First-principles data

1. NaLiNb2O6 (R3), +1.6% biaxial strain in the (11-20) plane: PET-OMAD-S+D3(BJ) (machine-learned potential) volume 11.3 Å³ per atom
2. CsCl-type NiSi: GFN1-xTB (tight binding) volume 13.0 Å³ per atom [experiment: NiSi (Pnma): volume = 12.10 Å³/atom (diffraction)]
3. HfZr2O6 (I4/mmm), P = 6 GPa: DFT-PBEsol volume 10.5 Å³ per atom
4. CoPd2Si6 (I4/mmm): DFT-PBE volume 15.0 Å³ per atom
5. ScMn2AlAs (I4mm): SevenNet-0 (machine-learned potential) volume 15.8 Å³ per atom
6. lacunar spinel Mo4GaSe8, -1.2% (110) biaxial strain: DFT-PBEsol volume 19.7 Å³ per atom [experiment: unstrained Mo4GaSe8 (F-43m): volume = 20.20 Å³/atom (65 K, diffraction)]
7. ordered IrPdGe0.5Si1.5 (Pm): PET-OMat-S (machine-learned potential) volume 15.3 Å³ per atom
8. MgAl2SiO6 (P-6m2), at 3 GPa: DFT-PBE volume 9.6 Å³ per atom
9. TaSiAs (P4/nmm): PET-OMAD-S (machine-learned potential) volume 15.8 Å³ per atom [experiment: volume = 16.03 Å³/atom (diffraction)]
10. ZrCuInBi (P4/nmm), -2% (001) biaxial strain: DFT-PBE volume 20.9 Å³ per atom
11. K2Mg2SbBi (P4mm): PBEsol+D3 volume 31.3 Å³ per atom
12. TiTaN2 (P-6m2), at 2 GPa: PET-MAD-S 1.6 (machine-learned potential) volume 10.0 Å³ per atom